CaIrO3-type Ga2O3 (Cmcm); MACE-MPA-0 (machine-learned potential); volume 9.6 Å³/atom [expt.: Ga2O3 (C2/m): volume 10.44 Å³/atom (273 K, diffraction)]
rhombohedral MgPb3S3Se (R3m), (0001)-plane biaxial strain: +1.5%; BLYP; volume 27.9 Å³/atom